According to PBEsol, tetragonal ordered Mg0.25Cd0.25Hg0.5Te in P-42m has a cell volume per atom of 34 A^3/atom.
At the PBEsol level, hexagonal AuBaSn in P6_3/mmc shows a cell volume per atom of 31 A^3/atom.
In experiments on HgLi (Pm-3m), the volume is 17.76 Å³/atom (diffraction). At the LDA level, CsCl-type HgLi shows a cell volume per atom of 17 A^3/atom.
At the SOGGA level, ZrTi2Ag3Zn3In3 in Cmm2 shows a cell volume per atom of 17 A^3/atom.
At the r2SCAN level, Cr3Co in Pmmm shows a cell volume per atom of 11 A^3/atom.
According to PBEsol, YRuPO in P4/nmm has a cell volume per atom of 15 A^3/atom.
At the PET-MAD-S 1.6 (machine-learned potential) level, tetragonal Cl4MgRb2 in I4/mmm shows a cell volume per atom of 29 A^3/atom.
At the r2SCAN+SOC level, orthorhombic Al3Li in Cmmm shows a cell volume per atom of 16 A^3/atom.